When LiTaO3 (R3c) is measured, the band gap is 4.5 eV (UV absorption edge). When LiTaO3 (space group P4/mbm) is calculated with DFT-LDA, the theoretical band gap E$_g$ is 2.34 eV.
We ran PBE+D3(BJ) on cubic CsI3Tl (space group Pm-3m, no. 221) and found that its theoretical band gap E$_g$ is 0.00 eV.
As measured, InTe (tetragonal TlSe-type, I4/mcm) has a band gap of 0.4 eV (77 K, scanning tunnelling spectroscopy). We ran HSE06@PBE on indium monotelluride (space group R3m) and found that its theoretical band gap E$_g$ is 0.71 eV.
We ran HSE06 hybrid DFT on Co$_4$SiGe$_3$ (space group R3) and found that its theoretical band gap E$_g$ is 0.00 eV.
When PtGeSb$_2$Te$_5$ (space group P3m1) (+1.5% biaxial strain in the (0001) plane) is calculated with rev-vdW-DF2, the theoretical band gap E$_g$ is 0.00 eV.
We ran HSE06@PBE on GaAlN$_2$ (space group P3m1) (+2% biaxial strain in the (0001) plane) and found that its theoretical band gap E$_g$ is 3.68 eV.
When NbW$_3$O$_8$ (space group P2/m) is calculated with DFT (PBE), the theoretical band gap E$_g$ is 0.00 eV.
As measured, RuSi (P213) has a band gap of 0.26 eV (electrical transport). When FeSi-type RuSi (space group P213) is calculated with PBE0@PBE (remark: doubtful: the step to a band edge, which was taken from another method's bands, may not hold here), the theoretical band gap E$_g$ is 0.86 eV.
We ran DFT-LDA on C$_3$Si (space group P$\bar{4}$m2) and found that its theoretical band gap E$_g$ is 1.19 eV.
We ran HSE06@PBE on InGa$_2$Al$_3$N$_6$ (space group Cm) and found that its theoretical band gap E$_g$ is 3.12 eV.
We ran PBE0@PBE on a 2D sheet of HfZrS$_4$ (+3% uniaxial strain in its plane, at right angles to a shortest lattice vector) and found that its theoretical band gap E$_g$ is 2.91 eV.
We ran DFT (PBE) on PbSnSe$_2$ (space group R$\bar{3}$m) and found that its theoretical band gap E$_g$ is 0.00 eV.
We ran HSE06@PBE on InGaS2 (space group P-6m2) (-0.75% uniaxial strain along [1-100]) and found that its theoretical band gap E$_g$ is 1.87 eV.
We ran DFT (PBE) on NiAl$_2$ (space group I4/mmm) (+6.75% shear strain between [001] and [100]) and found that its theoretical band gap E$_g$ is 0.00 eV.
We ran HSE06@PBE on beta-Ge3N4 (space group P63/m) (-3.6% biaxial strain in the (0001) plane) and found that its theoretical band gap E$_g$ is 4.00 eV.
We ran DFT (PBEsol) on LaTiAl$_4$ (space group P6/mmm) (+4.5% uniaxial strain along [11-20], other dimensions held) and found that its theoretical band gap E$_g$ is 0.00 eV.